DFT results

AlSn intermetallic (#166) was studied in SevenNet-0 (machine-learned potential), where its cell volume per atom equals 22.4 A^3/atom.

Within GGA-PBE, cubic LAO is found to have a cell volume per atom of 11.1 A^3/atom. Experimentally, it has a volume of 11.08 Å³/atom (diffraction).

Within GGA-PBE, the indium gallium aluminum oxide InGaAl2O6 (#8) is found to have a shortest bond length from O to its first coordination sphere of 1.773 Å and a maximum first-shell bond length around oxygen of 2.222 Å.

SiO2 (P6222) (+1% uniaxial strain along [0001]) was studied in PBE+D3, where its cell volume per atom equals 13.9 A^3/atom. When unstrained SiO2 (P6222) is measured, the volume is 13.23 Å³/atom (diffraction).

Within r²SCAN, cobalt (#225) is found to have a total magnetic moment per atom of 1.84 Bohr magnetons per atom. In the lab, it shows a saturation moment per atom of 1.75 μB (fcc).

the iron nickel oxide Fe5NiO8 (#216) was studied in SevenNet-l3i5 (machine-learned potential) (remark: without LO-TO splitting), where its highest Γ-point phonon frequency equals 608 cm-1.

Au4AgIn2Sn intermetallic (#25) was studied in DFT-LDA, where its electronic DOS in a window of about ±0.2 eV centered on the Fermi energy equals 0.330 states/eV per atom.

Within GGA-PBE, CuNiS2 (P-6m2) is found to have a total magnetic moment per atom of 0.02 Bohr magnetons per atom.

Within GGA-PBE, hcp potassium (#194) is found to have an electronic DOS in a window of about ±0.2 eV centered on the Fermi energy of 0.655 states/eV per atom, an average vF of 8.394 10⁵ m/s and a total energy with respect to the body-centered cubic phase of 23.08 meV atom⁻¹.

Bi2FeAlO6 (R3) (-1.5% uniaxial strain along [0001], other dimensions held) was studied in GGA-PBEsol (remark: not the ground state), where its maximum spin magnetic moment on a single atom equals 3.950 μ_B, its strain energy per atom equals 1.650 meV atom⁻¹ and its uniaxial tensile stress (negative in compression) equals -2.723 GPa.

Within rSCAN, the tungsten molybdenum vanadium sulfide W2MoVS8 (#25) (remark: doubtful: it includes the strain energy of another functional's geometry) is found to have a formation energy of -0.94 eV per atom.

InGaN2 (P63mc) (at 2 GPa) was studied in HSE06@PBE, where its calculated direct band gap equals 1.331 eV. Experiment gives In0.5Ga0.5N (alloy, wurtzite, P63mc) a band gap of 1.75 eV (film, 295 K, optical absorption).

Within r²SCAN, the vanadium tantalum oxide VTaO4 (#109) is found to have a total magnetic moment per atom of 0.33 Bohr magnetons per atom.

Within SevenNet-0 (machine-learned potential), RuFe2Pt intermetallic (#123) (remark: not the ground state) is found to have a lowest zone-centre optic mode frequency (negative when imaginary) of 97.34 cm-1.

titanium dioxide(B) (#12) was studied in PET-OMat-S (machine-learned potential), where its lowest zone-centre optic mode frequency (negative when imaginary) equals 115.5 cm-1.

Within GGA-PBEsol, NaMnH3 (Pm-3m) (+0.75% biaxial strain in the (111) plane) (remark: not the ground state) is found to have a cell volume per atom of 10.2 A^3/atom.

NbMn2Al intermetallic (#225) (biaxial ε∥ = +0.5%, (001) plane) was studied in GGA-PBEsol, where its total magnetic moment per atom equals 0.50 Bohr magnetons per atom.

Within GGA-PBEsol, the indium gallium aluminum phosphide In2Ga2Al3P7 (#119) (uniaxially strained by -2% along [001]) is found to have a harmonic average of the effective mass of holes over crystal directions of 0.388 m0, a strain energy per atom of 2.060 meV atom⁻¹ and a uniaxial tensile stress (negative in compression) of -1.461 GPa.

Within revTPSS, the tantalum niobium carbide TaNb3C4 (#12) (under 3 GPa) is found to have an electronic DOS in a window of about ±0.2 eV centered on the Fermi energy of 0.355 states/eV per atom.

the indium gallium phosphide InGa2P3 (#21) was studied in PET-OMat-S+D3(BJ) (machine-learned potential), where its lowest zone-centre optic mode frequency (negative when imaginary) equals 66.80 cm-1.

A sheet of ScSnSbS4 was studied in HSE (remark: doubtful), where its E_vac − E_VBM equals 5.32 eV.

Within HSE, the scandium aluminum nitride ScAlN2 (#123) (biaxial ε∥ = +2.4%, (100) plane) is found to have a calculated direct band gap of 1.747 eV.

CdHgTe2 (P3m1) was studied in SevenNet-l3i5 (machine-learned potential), where its cell volume per atom equals 36.8 A^3/atom.

H2HgSnO4 (#26) was studied in r²SCAN, where its effective mass of electrons equals 0.25 m0.

Within GW (G₀W₀@PBE), half-Heusler LiMgAs is found to have a calculated VBM–CBM gap of 2.04 eV.

Within PET-MAD-S 1.6 (machine-learned potential), a freestanding sheet of SbVC2 (strained +1.2% along both in-plane axes) is found to have a strain energy per atom of 5.171 meV atom⁻¹ and a mean in-plane 2D stress (positive = tensile) of 2.816 N/m.

Within PET-OMat-S (machine-learned potential), Nb6AlIn (Pm-3) is found to have a formation energy of -0.08 eV per atom.

A freestanding sheet of SnMoSe3S was studied in HSE (remark: doubtful: this k-mesh is coarse for a metal), where its workfunction equals 5.75 eV.

anatase-type tin dioxide (uniaxially strained by +1% along [001]) was studied in DFT-LDA, where its static k value equals 9.2. Experiment gives unstrained SnO2 (P42/mnm) a static permittivity of 9 (ceramic).

Within GGA-PBEsol, Mg3Ag13 (P4mm) (-1% biaxial strain in the (001) plane) (remark: doubtful) is found to have a strain energy per atom of 1.476 meV atom⁻¹.

Within DFT-LDA, L11 NiCu is found to have an average vF of 3.675 10⁵ m/s.

Within GGA-PBE, M-type LuTaO4 (C2/c) (-1.5% biaxial strain in the (010) plane) is found to have a lattice parameter a of 6.836 Å, a unit cell dimension b of 11.01 Å, a unit cell dimension c of 4.974 Å, a D_calc of 9.881 g/cm^3, a mean nearest-neighbour distance of 1.957 Å and a shortest bond length from Lu to its first coordination sphere of 2.214 Å. When unstrained LuTaO4 (phase not stated) is measured, the density is 9.75 g/cm³.